DFT results

DD-r²SCANH run on Cd5B3O9Cl [Cm, No. 8], neutral Cd self-interstitial, supercell of 36 atoms finished: calculated maximum bandgap in the neighbourhood of the Fermi energy = 3.228 eV, calculated energy gap between occupied and unoccupied states = 3.228 eV
HSE06 run on Sc2V3O8(100) surface [C2/m, No. 12], 14.9 Å thick finished: E_vac − E_VBM = 2.4 eV
HISS run on TiMoNi4Si9 [Cm] finished: DOS near EF (about ±0.4 eV) = 0.269 states/eV per atom
r²SCAN-L run on Ag2SiSe3 [P21/c, No. 14] finished: calculated maximum bandgap in the neighbourhood of the Fermi energy = 0.979 eV, calculated energy gap between occupied and unoccupied states = 0.979 eV
PET-OMat-S (machine-learned potential) run on Ta2WCu(110) surface [P4/mmm, No. 123], 6.9 Å thick finished: surface energy = 2.5 J m⁻²
HSE06 run on Co2Si-type Pd2Sn finished: DOS near EF (about ±0.4 eV) = 0.273 states/eV per atom
r²SCAN run on ordered Cd0.5Hg0.5Se [I-42d, No. 122], Br-for-Se substitution, site fraction 1/16 finished: energy of substitution = 0.0 eV
HSE06 run on ordered CdS0.4Se0.6(100) surface [Imm2, No. 44], 8.5 Å thick finished: surface energy = 0.3 J m⁻²
r²SCAN run on SrRhGeSi2 [I4mm, No. 107], neutral Ge vacancy, supercell of 25 atoms finished: DOS near EF (about ±0.4 eV) = 0.388 states/eV per atom
r²SCAN run on Ba2Pt3PdGa4 [C222], neutral Pt-on-Ga antisite (site 2 of 3), 30-atom cell finished: average displacement of first-nearest-neighbor atoms away from the defect site = 0.122 Å, largest displacement magnitude among host-lattice atoms = 0.123 Å
PBEsol+D3(BJ) run on LaSe2 [C2/m, No. 12], neutral interstitial F atom, supercell of 24 atoms finished: calculated maximum bandgap in the neighbourhood of the Fermi energy = 1.333 eV, calculated energy gap between occupied and unoccupied states = 0.000 eV; vs experimental value: LaSe2 (P21/c): band gap 1.06 eV (film, optical transmission)
MS1 run on Pt3CdO6 [Cmmm, No. 65], Ag-for-Cd substitution, site fraction 1/4 finished: calculated maximum bandgap in the neighbourhood of the Fermi energy = 0.406 eV, calculated energy gap between occupied and unoccupied states = 0.000 eV
PBEsol run on Co2Pd3 [R-3m, No. 166], neutral Co vacancy, supercell of 35 atoms, under palladium-rich conditions finished: defect formation enthalpy ΔHf = 1.9 eV
r²SCAN run on MnFePt2Ni7 [Cm] finished: ΔEf = -0.1 eV per atom
TM run on Pt3Pd4Au [C2/m], neutral Au-on-Pd antisite (next to 3 Au, 4 Pd and 5 Pt), 32-atom cell finished: DOS near EF (about ±0.4 eV) = 1.448 states/eV per atom
r²SCAN+D3(BJ)-ATM run on SrAu2AgGe(100) surface [Imm2, No. 44], 8.8 Å thick finished: DOS near EF (about ±0.2 eV) = 0.374 states/eV per atom